1. Ag4Rb3KSe4 (I4mm): HSE06 calculated band gap 1.36 eV
2. YFe2SiP (I4mm): PBEsol formation enthalpy -0.99 eV/atom
3. In4Ag2Ni (R-3m): r2SCAN volumetric mass density 8.014 g/cm^3, average distance from each atom to its closest neighbor 2.681 Å, unit-cell parameter a 4.258 Å, unit-cell edge length c 29.04 Å, mean distance d_avg of the 8 nearest atoms from the Ag site 2.862 Å
4. Ca3SiO5 (P-43m): PBEsol polycrystalline Poisson's ratio ν (Hill average) 0.324, speed of sound (longitudinal, polycrystalline) 7.302 km s⁻¹, polycrystalline transverse sound velocity 3.728 km s⁻¹, θD from elastic constants 523.1 K
5. Rb2TeS2 (Cmc21), +1% (001) biaxial strain: HSE06 calculated lowest direct bandgap 1.983 eV
6. 2H-MoTe2 (P63/mmc), -1% uniaxial strain along [1-100]: PBEsol+DMFT maximum PM-phase persistent d-shell moment 0.000 μB, maximum short-time (τ = 0) d-shell moment 1.783 μB
7. TaTe4 (P4/mcc): WC calculated band gap 0.00 eV; vs experimental value: band gap = 0 eV (metallic, no gap)
8. In2Rh (I4/mcm): PBEsol B0 94 GPa
9. Zn4SSe2Te (Cmmm): SevenNet-l3i5 (machine-learned potential) Voigt–Reuss–Hill shear modulus 26.26 GPa, Hill Young's modulus EH 69.88 GPa, polycrystalline Poisson's ratio ν (Hill average) 0.331, speed of sound (longitudinal, polycrystalline) 4.126 km s⁻¹, polycrystalline transverse sound velocity 2.076 km s⁻¹, θD from elastic constants 256.5 K
10. AsTeCl (P63mc): LDA (remark: doubtful) εs 34.5
11. Al3Co3VNb2Li3 (Imm2): LDA (remark: doubtful: the gap is so narrow that the bands may be inverted) hole effective mass mh* harmonically averaged over directions 0.339 m_e
12. TiTa4 (R-3m): HISS (remark: without LO-TO splitting) highest optical phonon frequency at Γ 185 1/cm
13. GaBiS4 (Cmmm): WC electronic density of states near the Fermi level (within about 0.2 eV) 0.694 states/eV per atom
14. Cd4MgS5 (R3m), -3.6% (11-20) biaxial strain: HSE06 unit-cell parameter a 4.060 Å, unit-cell edge length c 48.75 Å, volumetric mass density 4.386 g/cm^3, average distance from each atom to its closest neighbor 2.483 Å, minimum distance from Cd to its nearest neighbors 2.509 Å, longest Cd–X distance (X = first-shell neighbor) 2.523 Å
15. Al6Cu2NiCoIr2 (I4mm): PBEsol formation enthalpy -0.60 eV/atom
16. Au, -0.75% [111] uniaxial strain: r2SCAN+D4 basal-plane ρλ 8.410 10⁻¹⁶ Ω m², ρλ along the c-axis 8.407 10⁻¹⁶ Ω m²
17. BSi2As (I-42d), +0.75% (001) biaxial strain: r2SCAN lowest optical phonon frequency at Γ (imaginary shown as negative) 158.5 1/cm
18. Hf3CdN4 (Pm-3m): PBEsol B0 259 GPa
19. Cu3Cr (Pm-3m): rVV10 (remark: not the ground state) electronic density of states near the Fermi level (within about 0.2 eV) 0.639 states/eV per atom, average band velocity magnitude at EF 3.918 10⁵ m/s, spin polarization near EF 1.90 %, largest on-site spin moment 3.409 μB
20. TaCrBa2O6 (Fm-3m): HSE06 (remark: not the ground state) formation enthalpy -2.95 eV/atom
21. Sr2AgAuO4 (C2/m): CAM-B3LYP volume per atom 15.8 Å³/atom
22. PtPd (P63/mmc), on the lattice of PtAu: HISS calculated band gap 0.00 eV
23. InAuHf (F-43m): PBEsol B0 126 GPa
24. WCrCl2F4 (C2/m): HSE06 largest on-site spin moment 3.254 μB
25. MgSe (P42/mnm), shear strain of +1.12% between the [001] and [110] directions: r2SCAN (remark: without LO-TO splitting) highest optical phonon frequency at Γ 316 1/cm
26. Al2Ca3Se6 (R3): rSCAN (remark: doubtful: it includes the strain energy of another functional's geometry) formation enthalpy -1.56 eV/atom
27. Gd2AsN (P4/mmm): PBEsol polycrystalline transverse sound velocity 2.897 km s⁻¹, θD from elastic constants 351.4 K
28. LuOF (P21/c): r2SCAN mean distance d_avg of the 7 nearest atoms from the Lu site 2.248 Å
29. VMg5O6 (C2/m): PBEsol volume per atom 9.4 Å³/atom
30. CuRh3Al4 (Im-3m): r2SCAN+rVV10 electronic density of states near the Fermi level (within about 0.4 eV) 0.408 states/eV per atom
31. Ni2ZrCd (P4/mmm): HSE06 C13 75.05 GPa, C33 152.8 GPa, C44 41.31 GPa, polycrystalline Poisson's ratio ν (Hill average) 0.334, speed of sound (longitudinal, polycrystalline) 4.428 km s⁻¹, polycrystalline transverse sound velocity 2.211 km s⁻¹
32. Pb5Sn3Rh4 (P-43m), +2.4% [110] uniaxial strain: SevenNet-l3i5 (machine-learned potential) strain energy 1.570 meV atom⁻¹, σ_uniaxial (tensile > 0) 0.892 GPa